First-principles data

crystal	space group	case	functional	bulk modulus K [GPa]	observed
Al4ScTi2	I4/mmm	-	PET-OMAD-S (machine-learned potential)	90	-
Hf3Se	Cmcm	-	DFT-PBEsol	132	-
As2Ga5N2P	R3m	-	PET-OMAD-S (machine-learned potential)	91	-
Ba2BiInO6	Fm-3m	-	DFT-PBEsol	127	-
CaMoO4	I4_1/amd	-	PET-OMAD-S (machine-learned potential)	75	CaMoO4 (I41/a): bulk modulus = 82 GPa (high-pressure X-ray diffraction)
GeHf3SiZr	C2	-	PET-MAD-S 1.6 (machine-learned potential)	121	-
HfNbTa	I4mm	-	DFT-PBEsol	150	-
Cs2Mg2O7Si2	P-31m	-	DFT-PBEsol	111	-
Ta4Zr2C3	P3m1	-	PET-OMAD-S (machine-learned potential)	184	-
Ba2PtZn	Amm2	-	DFT-HSE06	14	-
CoHf8RhZn2	I4/mmm	-	MACE-MPA-0 (machine-learned potential)	127	-
AlRu3Ti2	P-3m1	-	DFT-r2SCAN	230	-
Ag4Sr	I4/mmm	-	SevenNet-l3i5 (machine-learned potential)	56	-
Bi2Hf3NbP2	P3m1	-	DFT-PBEsol	126	-
gamma-MgH2	Pbcn	started as Pbcn	DFT-r2SCAN	52	bulk modulus = 44 GPa (295 K)
AsO10PTa2	P-4m2	-	SevenNet-0 (machine-learned potential)	126	-
GaLuO3	R32	-	PET-MAD-S 1.6 (machine-learned potential)	185	-
HfInTiZn	P4mm	-	PET-OMAD-S (machine-learned potential)	108	-
HfMo3Nb2	Cmmm	-	DFT-PBEsol	209	-
AsGa4PSb2	Pmm2	-	AM05	58	-
ZrNbSb	I4/mmm	-	DFT-PBEsol	139	-
AlCuRu2	Fm-3m	-	DFT-PBEsol	230	-
GeO4Si	Cmmm	-	DFT-r2SCAN	283	-
AlBa2Ga3Te8	P-42m	-	DFT-PBEsol	25	-